Simulation summary

ordered Sn₀.₂₅Si₀.₇₅O₂ (#12) by PBEsol => calculated E_g^dir 3.316 eV
MoBr₆ (#148), P = 8 GPa by HSE06 => calculated E_g^dir 0.215 eV
Sc₅YO₉ (#157) by r2SCAN => calculated E_g^dir 4.032 eV
Au3TaSe4 (P-43m) by MVS => calculated E_g^dir 2.027 eV
HfSi2GeO8 (Cmm2) by HSE06 => calculated E_g^dir 4.650 eV
Ba₂ZrTiO₆ (#225), -0.75% uniaxial deformation along [111] by HSE06 => calculated E_g^dir 3.843 eV
tetradymite Bi₂Te₂S, shear strain of +2.25% between the [11̄00] and [0001] directions by HSE06 => calculated E_g^dir 0.738 eV [measured: unstrained Bi2Te2S (R-3m): band gap 0.22 eV (polycrystal, from the Seebeck coefficient against temperature)]
SnPbSe₂ (#186) by HSE06 => calculated E_g^dir 1.531 eV